Task: estimate the an independent-particle absorption spectrum (r²SCAN, shifted to HSE06's gap) result for LaZnNTe [#33] (gap: HSE06, wavelength: 589, thickness: 500).
Answer: calculated offset of the absorption edge above Eg 0.35 eV, spread in the absorption edge across light polarizations 0.17 eV, absorption coefficient at 589 nm 0.03 per μm, photovoltaic efficiency limit for an absorber thickness of 500 nm 13.5 %, RI at 589 nm 2.98 and birefringence at 589 nm 0.137

Task: estimate the vdW-DF-cx result for SmAgS2 [R-3m].
Answer: mass per unit volume 6.30 g/cm3 and energy relative to the most stable decomposition products 100 meV/atom

Task: estimate the PBE result for Na₂LiPt₃ [#194].
Answer: net magnetic moment μ 0.00 Bohr magnetons per atom

Q: What does r2SCAN give for Cr₂VS₄ [#12]?
A: The net magnetic moment μ is 0.00 Bohr magnetons per atom.

Task: estimate the r²SCAN+rVV10 result for AgAuIn₂Se₄ [#7].
Answer: volume per atom 27.1 A^3/atom

Task: estimate the r2SCAN result for LiNiCrF6 [R3].
Answer: volume per atom 11.0 A^3/atom

Task: estimate the r²SCAN+rVV10 result for KInBr2 [P21/m].
Answer: mass per unit volume 3.92 g/cm3, energy relative to the most stable decomposition products 21 meV/atom and cohesive energy Ec 2.97 eV per atom

Task: estimate the HSE06 result for Li₂Ba₂ZnAs₄ [#72].
Answer: calculated direct band gap 0.54 eV

Q: What does r2SCAN give for TlSbTeSe [P21/c]?
A: The volume per atom is 32.4 A^3/atom.

Q: What does r²SCAN+rVV10 give for SrCu₃O₄ [#123]?
A: The volume per atom is 13.0 A^3/atom.

Q: What does r2SCAN give for SrAc₂S₄ [#122]?
A: The volume per atom is 26.3 A^3/atom.

Q: What does r2SCAN give for silicon diphosphide (SiP₂) [#111]?
A: The formation energy from the elements is -0.03 eV per atom.

Task: estimate the r²SCAN+U+V (U and V by linear response) result for Ni2GaOF5 [I41md] (element: Ni).
Answer: highest r2SCAN+U+V on-site magnetic moment 1.78 μ_B

Q: What does PBE give for TiFe₂ [#227] (ISPIN = 1)?
A: The mass per unit volume is 7.22 g/cm3, the cohesive energy Ec is 5.26 eV per atom and the total DOS at the Fermi energy is 1.82 per eV per atom.

Task: estimate the r²SCAN+rVV10 result for CsTl₂I₅ [#146].
Answer: calculated bandgap 1.01 eV

Task: estimate the PBE, unrelaxed result for hexagonal nickel selenide [#194].
Answer: average altermagnetic spin splitting (PBE) 0.000 eV, maximal altermagnetic spin-splitting energy at the GGA-PBE level 0.00 eV, PBE current spin polarization along the optimal direction 0.0 % and maximum site-resolved magnetic moment calculated with PBE 0.00 μ_B

Task: estimate the r2SCAN result for NaAlVO₄ [#36].
Answer: mass per unit volume 4.15 g/cm3, energy relative to the most stable decomposition products 78 meV/atom and cohesive energy Ec 5.66 eV per atom

Task: estimate the r2SCAN result for GdOs2Si2 [I4/mmm].
Answer: rigidity modulus 90.9 GPa and E-modulus 232 GPa

Q: What does HSEsol give for Li₂CdSnS₄ [#82]?
A: The calculated bandgap is 3.20 eV.
In the lab, Li2CdSnS4 (Pmn21) shows a band gap of 3.26 eV (powder, diffuse reflectance).

Q: What does r2SCAN give for Mn₉Al [#4]?
A: The net magnetic moment μ is 0.38 Bohr magnetons per atom.

Q: What does PBE give for scrutinyite-type tin dioxide?
A: The calculated bandgap is 0.99 eV.
In experiments on SnO2 (Pbcn), the band gap is 3.74 eV (film, optical transmission).

Q: What does r2SCAN give for La₃Cu₄ThO₁₂ [#204]?
A: The mass per unit volume is 7.96 g/cm3, the energy relative to the most stable decomposition products is 88 meV/atom, the cohesive energy Ec is 5.69 eV per atom and the total DOS at the Fermi energy is 0.21 per eV per atom.

Task: estimate the PBE result for K₂NiAs₂ [#63].
Answer: volume per atom 28.3 A^3/atom
When it is measured, the volume is 26.32 Å³/atom (diffraction).

Task: estimate the r2SCAN result for Hf₃Rh₄Sn₄ [#215].
Answer: volume per atom 22.3 A^3/atom